Computed values

| compound | symmetry | system | experimental value | theory | remark | result |
|---|---|---|---|---|---|---|
| ordered Mg₀.₅Cd₀.₅ | P4/mmm | - | - | DFT (r2SCAN) | doubtful | average Fermi velocity 12.91 10⁵ m/s |
| B1 CaSe | - | - | - | optB88-vdW | - | volume 26.3 Å3/atom |
| BiSbOS₂ | P4/nmm | +1.5% biaxial strain in the (001) plane | - | rSCAN | - | calculated direct band gap 0.398 eV |
| In2Ga3N5 | I-4m2 | - | - | AM05 | - | electron effective mass 0.08 m_e |
| EuOH | R-3m | - | - | DFT-PBEsol | - | lowest zone-center optical phonon frequency (negative if imaginary) 99.57 1/cm |
| Ag₆AsPS₈ | Pm | - | - | PET-MAD-S 1.6 (machine-learned potential) | - | G_H 14.33 GPa; E_VRH 39.04 GPa; highest zone-center phonon frequency of the computed cell 503.1 1/cm; mixing energy relative to Ag₃PS₄ and Ag₃AsS₄ in the Pmn21 structure 0.941 meV atom⁻¹; Poisson's ratio (Hill) 0.362; aggregate compressional wave velocity V_P 3.715 km s⁻¹ |
| ordered Mg₀.₅Zn₀.₅O | I4₁/amd | -2.25% biaxial strain in the (001) plane | Mg0.5Zn0.5O (alloy, P63mc): band gap = 4.5 eV (film) | MGGAC | - | calculated energy band gap 2.71 eV |
| CS14 | R-3m | at 6 GPa | - | HSE06+D3 | without LO-TO splitting | highest phonon wavenumber at q = 0 (without LO–TO splitting) 1566 1/cm |
| Y₂InC | R3̄m | - | - | SevenNet-l3i5 (machine-learned potential) | - | enthalpy of formation -0.51 eV/atom |
| Mn₂Ge | P6₃/mmc | +1% biaxial strain in the (0001) plane, other dimensions held | - | r2SCAN+rVV10 | - | density of electronic states g(E) within roughly 0.2 eV on either side of the Fermi level 0.524 states/eV per atom; DOS spin polarization near E_F -26.53 %; maximum atom-resolved spin moment 3.479 Bohr magnetons; strain-induced change in total energy 2.611 meV atom⁻¹; mean in-plane stress (negative in compression) 2.781 GPa |
| ScCd3AlO6 | R3m | at 16 GPa | - | GW (G₀W₀@PBEsol) | - | calculated direct band gap 1.868 eV |
| Ir₅Cd | P4/mmm | - | - | DFT-PBEsol | - | elastic constant C33 420.3 GPa; elastic constant C44 113.9 GPa; Poisson's ratio (Hill) 0.296; aggregate compressional wave velocity V_P 4.843 km s⁻¹; S-wave velocity of the polycrystalline material 2.608 km s⁻¹; Debye characteristic temperature from elastic data 353.3 K |
| ordered PbS₀.₂Te₀.₈ | C2/m | - | - | rSCAN | - | calculated energy band gap 0.95 eV |
| PoCl | C2/m | +0.75% biaxial strain in the (001) plane | - | rVV10 | without LO-TO splitting | highest phonon wavenumber at q = 0 (without LO–TO splitting) 211 1/cm |
| Ba2Cd3Ag | R-3m | - | - | N12 | - | volume 29.0 Å3/atom |
| KNa4CuO2Se | P4/mmm | -3% uniaxial strain along [001] | - | DFT-PBEsol | - | strain-induced change in total energy 5.427 meV atom⁻¹; longitudinal stress in uniaxial tension (+) or compression (−) -2.967 GPa |